GFN1-xTB (tight binding) run on NbW3S3Se5 (P3m1), -2% biaxial strain in the (0001) plane (remark: doubtful: it relaxed to a cell whose proportions differ from the given one's by over 8%) finished: volume per atom = 17.2 Å³ per atom
PET-MAD-S 1.6 (machine-learned potential) run on TiTa2Ge3C6 (P3m1) finished: GH = 93.39 GPa, Hill-averaged Young's modulus = 238.6 GPa, elastic stiffness constant C11 = 326.6 GPa, elastic stiffness constant C12 = 93.42 GPa, elastic stiffness constant C13 = 108.6 GPa, elastic stiffness constant C33 = 334.1 GPa
SCAN run on ZrTiCN (P4mm) finished: volume per atom = 11.3 Å³ per atom
PET-OMat-S+D3(BJ) (machine-learned potential) run on C20H16Br2 (P-1), at 3 GPa finished: volume per atom = 8.8 Å³ per atom; vs experiment: C20H16Br2 (P-1) at ambient pressure: volume = 10.60 Å³/atom (133 K, diffraction)
DFT-LDA run on Ba4AsO6 (R-3c) finished: calculated energy band gap = 0.00 eV
HSE06 hybrid DFT run on Zn3Pb3S2Se4 (Cm) finished: volume per atom = 29.0 Å³ per atom
WC run on PdMnS2 (R-3m) finished: net spin moment = 0.49 Bohr magnetons per atom
SevenNet-0 (machine-learned potential) run on InRh2Mn (P4/mmm), -1% biaxial strain in the (001) plane finished: minimum optical phonon frequency ω_min at the Γ point (imaginary modes negative) = 111.5 cm⁻¹
r2SCAN meta-GGA run on TaMnNi5Rh (Pmmm), +1.6% uniaxial strain along [010] finished: length of lattice vector a = 3.626 Å, b-axis lattice constant = 5.218 Å, length of lattice vector c = 5.162 Å, crystallographic density Dx = 10.75 g cm⁻³, average distance from each atom to its closest neighbor = 2.547 Å, d_min(Mn–first shell) = 2.575 Å
GAM run on Ni3Pd3Co2 (Pmmm) finished: density of states N(E) averaged over approximately EF ± 0.2 eV = 1.760 states/eV per atom, spin polarization P close to the Fermi level = -83.98 %, largest single-site spin moment (m_max) = 2.106 μB
r2SCAN meta-GGA run on ScInAl2O6 (Cm) finished: crystallographic density Dx = 4.839 g cm⁻³, average distance from each atom to its closest neighbor = 1.918 Å, length of lattice vector a = 11.06 Å, b-axis lattice constant = 3.019 Å, length of lattice vector c = 6.590 Å, β angle of the conventional unit cell = 104.9 degrees
MACE-MPA-0 (machine-learned potential) run on Ta2PdGe2 (C2/m) finished: volume per atom = 16.3 Å³ per atom
DFT (PBEsol) run on Gd3Al5O12 (gadolinium aluminum garnet) (Ia-3d) finished: Poisson's ratio (Voigt–Reuss–Hill average) = 0.261, longitudinal sound speed in the polycrystalline material = 7.221 km/s, vt (polycrystal) = 4.109 km/s, Debye temperature from elastic constants = 611.0 K
AM05 run on Sc5AsSe4 (Immm) finished: density of states N(E) averaged over approximately EF ± 0.2 eV = 0.551 states/eV per atom
SCAN+rVV10 run on Ga3AlTeSe3 (P3m1), +0.5% biaxial strain in the (0001) plane finished: calculated direct band gap = 0.755 eV
PET-OMat-S (machine-learned potential) run on Zn2SrBaCl8 (I-4) finished: volume per atom = 27.7 Å³ per atom
r2SCAN+rVV10 run on C4H6O2Se2 (P-1) finished: calculated direct band gap = 2.041 eV
HSE06 hybrid DFT run on ordered Zn0.5Mg0.5Se (Cm), Pm order finished: calculated energy band gap = 2.72 eV
r2SCAN+rVV10 run on MoSnS2Te2 (P-3m1), on the lattice of ZrSnS2Te2 finished: spin polarization P close to the Fermi level = 54.64 %, largest single-site spin moment (m_max) = 2.109 μB
DFT (PBEsol) run on ordered Cs0.5K1.5S (Fmmm) finished: CBM effective mass = 0.36 m_e
rigid-ion Morse (force field) run on Sn2TiO6 (P-31c) (remark: doubtful: a label or description may not fit the structure that was computed) finished: energy relative to the P-31m ordering with 67% unlike pairs = -69.53 meV atom⁻¹
DFT-LDA run on KSrAs (P4/nmm) finished: volume per atom = 35.3 Å³ per atom
r2SCAN meta-GGA run on NbRu5Ge4 (P4/mmm) finished: volume per atom = 14.0 Å³ per atom
DFT (PBEsol) run on Pd9Ni2Au (P4/mmm), at 9 GPa finished: length of lattice vector a = 3.793 Å, length of lattice vector c = 11.32 Å, crystallographic density Dx = 12.97 g cm⁻³, average distance from each atom to its closest neighbor = 2.642 Å, d_min(Pd–first shell) = 2.632 Å, largest Pd–ligand distance in the first coordination shell = 2.758 Å
r2SCAN meta-GGA run on BiLa2As (P4/mmm) finished: volume per atom = 33.4 Å³ per atom
r2SCAN meta-GGA run on PtNi2Ti (P4/mmm), +3% biaxial strain in the (001) plane, other dimensions held finished: average Fermi velocity = 1.957 10⁵ m/s, ΔE vs. the undeformed cell = 33.05 meV atom⁻¹, average in-plane stress (σxx + σyy)/2 (tensile > 0) = 13.28 GPa
r2SCAN+rVV10 run on FeOCl (iron oxychloride) (P2/c) finished: volume per atom = 16.1 Å³ per atom; vs experiment: FeOCl (Pmmn): volume = 16.47 Å³/atom (diffraction)
r2SCAN+D3(BJ) run on PSF3 (Pmn21) finished: ΔEf = -2.12 eV atom⁻¹
HSE06 hybrid DFT run on IrCo7Ti8 (I4/mmm), at 16 GPa finished: density of states N(E) averaged over approximately EF ± 0.4 eV = 0.403 states/eV per atom, spin polarization P close to the Fermi level = 60.90 %, largest single-site spin moment (m_max) = 1.681 μB
r2SCAN meta-GGA run on Ba4TiRu3O12 (R-3m) finished: volume per atom = 13.5 Å³ per atom
HSE06 hybrid DFT run on Bi3InSTe5 (Cm) finished: CBM effective mass = 0.18 m_e
DFT (PBEsol) run on Sc2Sb4O8BrCl (I4/mmm) finished: elastic stiffness constant C13 = 38.99 GPa, elastic stiffness constant C33 = 95.30 GPa, elastic stiffness constant C44 = 35.82 GPa, Poisson's ratio (Voigt–Reuss–Hill average) = 0.257, longitudinal sound speed in the polycrystalline material = 5.213 km/s, vt (polycrystal) = 2.982 km/s